Computed values

WMoAs2Br2 (space group P3m1), (0001) biaxial strain, ε = -1% / rev-vdW-DF2 / electron effective mass m* 0.43 mₑ
zeta-MnZn13 / HSE (remark: doubtful) / ΔEf 0.01 eV atom⁻¹
p-chloranil (C6Cl4O2), at 4.5 gigapascals / rVV10 (remark: without LO-TO splitting) / top zone-centre optical mode 1635 cm⁻¹ [measured: C6Cl4O2 (P21/c) at ambient pressure: highest zone-centre phonon = 1690 cm⁻¹ (powder, FTIR absorption)]
MoMnIrGe (space group F-43m), uniaxially strained by +2% along [001] / GGA-PBEsol (remark: doubtful) / average DOS within approximately ±0.2 eV of the Fermi level 0.343 states/eV per atom / Fermi-surface average of vF 3.330 10⁵ m/s / electron spin polarization in an energy window around EF 44.82 % / largest atomic spin magnetic moment 2.645 μB / magnetocrystalline anisotropy energy (MAE, easy axis positive) 0.055 meV per atom / MAE density (easy axis if positive) 0.642 MJ/m³
Mn2AlB2 MAB phase, (100) biaxial strain, ε = +1.2% / HISS (remark: doubtful) / volume 9.0 A^3/atom [measured: unstrained Mn2AlB2 (Cmmm): volume = 9.35 Å³/atom (diffraction)]
orthorhombic GeSe, [010] axis strained by +1.5%, remaining dimensions unchanged / r²SCAN+rVV10 / elastic strain energy 1.411 meV per atom / σ (uniaxial, tension positive) 1.374 GPa
FeAlGe (space group I4mm) / WC (remark: doubtful: it includes the strain energy of another functional's geometry) / ΔE relative to P4/nmm 74.77 meV per atom
Ga5AlAs4Sb2 (space group P3m1) / GGA-PBEsol / ΔEf -0.22 eV atom⁻¹
TaNiGa (space group P-62m), (0001) biaxial strain, ε = +2% / TPSS / average DOS within approximately ±0.2 eV of the Fermi level 0.532 states/eV per atom
wurtzite CdO (space group P6_3mc), uniaxially strained by +1% along [11-20] / GGA-PBEsol (remark: without LO-TO splitting) / top zone-centre optical mode 427 cm⁻¹ [measured: unstrained CdO (rocksalt, Fm-3m): highest zone-centre phonon = 262 cm⁻¹ (infrared measurements)]
Ba3Au4In2 (space group C2/m), -0.8% uniaxial strain along [010] / PET-OMAD-S (machine-learned potential) / volume 28.1 A^3/atom
GaAl3BSb5 (space group R3m) / PET-MAD-S 1.6 (machine-learned potential) / Hill-averaged shear modulus GH 32.54 GPa / Young's modulus E in the Hill approximation 81.61 GPa / single-crystal elastic constant C11 98.54 GPa / single-crystal elastic constant C12 32.48 GPa / single-crystal elastic constant C13 28.27 GPa / single-crystal elastic constant C33 123.9 GPa
Mg4CuGa (space group I422), +2.4% biaxial strain parallel to (110), zero out-of-plane strain / r²SCAN / mean nearest-neighbor separation 2.769 angstrom / minimum distance from Cu to its nearest neighbors 2.667 angstrom / maximum distance from Cu to its first-shell neighbors 2.837 angstrom
TeS2 (space group P63/mmc) / r²SCAN (remark: doubtful: it includes the strain energy of another functional's geometry) / ΔEf 0.33 eV atom⁻¹
Ni3Zn2Sn (space group P-3m1) / r²SCAN / a-axis lattice constant 4.161 angstrom / lattice parameter c 5.155 angstrom / calculated density 9.141 g cm⁻³ / mean nearest-neighbor separation 2.485 angstrom / minimum distance from Sn to its nearest neighbors 2.567 angstrom / maximum distance from Sn to its first-shell neighbors 2.577 angstrom
TiMo3SSe7 (space group Pm) / vdW-DF-C09 / average DOS within approximately ±0.4 eV of the Fermi level 0.382 states/eV per atom
IrSnTe (space group P2_1/c) / DFT-LDA / calculated E_gap 0.47 eV
In5GaN3As3 (space group Cm) / r²SCAN / calculated density 6.169 g cm⁻³ / mean nearest-neighbor separation 2.250 angstrom / a-axis lattice constant 16.69 angstrom / unit-cell edge length b 3.901 angstrom / lattice parameter c 7.739 angstrom / lattice angle β of the conventional cell 103.3 degrees
MoO3 (space group Cmcm), (100) biaxial strain, ε = -0.8% / rev-vdW-DF2 / volume 12.5 A^3/atom [measured: unstrained MoO3 (Pnma): volume = 12.68 Å³/atom (293 K, diffraction)]
Mn3Pt (space group Pm-3n) / SevenNet-l3i5 (machine-learned potential) / longitudinal wave speed cL in a polycrystal 3.820 km s⁻¹ / transverse sound velocity vt of the polycrystalline aggregate 1.581 km s⁻¹ / elastic Debye temperature θD 221.6 K
HgGeH6 (space group Fm-3m) / GGA-PBEsol / ΔEf 0.33 eV atom⁻¹
MoCo4Al5 (space group P4/mmm), (001) biaxial strain, ε = +1.2% / r²SCAN / relative change in the (001) interplanar spacing -1.064 %
TaIr2Co (space group Ama2) / SevenNet-0 (machine-learned potential) / volume 14.3 A^3/atom
C8H26Al2N4 (space group P-1) / HSE06+D3 / calculated minimum direct band gap 5.137 eV